Calculated properties

1. rocksalt indium nitride (Fm-3m): DFT-r2SCAN volume 12.6 Å³ per atom; vs experiment: InN (P63mc): volume = 15.39 Å³/atom (diffraction)
2. Li4F3 (R-3m), (01-15) facet: r2SCAN+D4 specific surface energy 0.44 J/m²
3. TlLaP2Se6 (P2_1/c): DFT-r2SCAN volumetric mass density 5.25 g/cc, ΔE vs. competing phases -39 meV atom⁻¹, cohesive energy (E_coh) 3.63 eV/atom
4. Zn3Ti2O7 (Cmc2_1), (100) facet: DFT-r2SCAN specific surface energy 1.02 J/m²